Q: What does r²SCAN+D4 give for the (010) surface of tellurium dioxide (Fdd2, No. 43) (10.6-Å-thick slab)?
A: The surface energy is 0.60 J m-2.

Task: estimate the HSE06+D3(BJ) result for a neutral sulfur-on-selenium antisite defect (S<sub>Se</sub>) in ReTa<sub>2</sub>S<sub>5</sub>Se (Cm, No. 8) (simulation box of 36 atoms).
Answer: electronic DOS in a window of about ±0.4 eV centered on the Fermi energy 0.318 states/eV per atom

Task: estimate the optB88-vdW result for the (101) surface of Rh<sub>4</sub>Sc<sub>5</sub>La (P4/mmm, No. 123) (12.6-Å-thick slab).
Answer: work function 3.73 eV

Q: What does r2SCAN give for MgTi5Ni6 (C2/m)?
A: The length of lattice vector a is 7.396 Å, the lattice parameter b is 12.68 Å and the length of lattice vector c is 4.225 Å.

Q: What does PBEsol give for the (100) surface of Cr<sub>2</sub>ScYO<sub>8</sub> (I-4m2, No. 119) (3.5-Å-thick slab)?
A: The surface energy is 0.61 J m-2.

Task: estimate the r²SCAN+D3(BJ) result for LaZnAl (C2/m).
Answer: electronic DOS in a window of about ±0.4 eV centered on the Fermi energy 0.489 states/eV per atom

Task: estimate the r²SCAN+rVV10 result for an iron dopant on a rhodium site (Fe<sub>Rh</sub>) in Sn<sub>4</sub>AgRh<sub>2</sub> (R-3m, No. 166) (1-in-8 replacement) (remark: doubtful).
Answer: total spin magnetic moment of the cell 2.005 μ_B

Q: What does r2SCAN give for Hf2Nb16C15 (P1) (close pair) (remark: doubtful: the reference from which the result counts may be unsound)?
A: The defect–defect interaction energy (negative if attractive) is 0.140 eV.

Task: estimate the SCAN+rVV10 result for a neutral vacancy on the tantalum sublattice (V<sub>Ta</sub>) in Sn<sub>2</sub>TaS<sub>2</sub>Se<sub>4</sub> (P3m1, No. 156) (simulation box of 36 atoms).
Answer: electronic DOS in a window of about ±0.4 eV centered on the Fermi energy 0.218 states/eV per atom

Q: What does PBEsol give for carbon (Fd-3m, No. 227)?
A: The compression modulus is 452 GPa.
Experiment gives it a bulk modulus of 443 GPa (diamond).

Task: estimate the HSE06 result for the (100) surface of SnAg<sub>2</sub>RaSe<sub>4</sub> (I222, No. 23) (10.5-Å-thick slab) (remark: doubtful: the cells may differ in a second way, such as a distortion that only some of them made, so their differences needn't come from the stated change).
Answer: surface energy 0.31 J m-2

Q: What does PET-MAD-S 1.6 (machine-learned potential) give for InAl<sub>3</sub>Sc<sub>2</sub>Te<sub>8</sub> (C2/m, No. 12)?
A: The ΔE<sub>f</sub> is -0.77 eV per atom.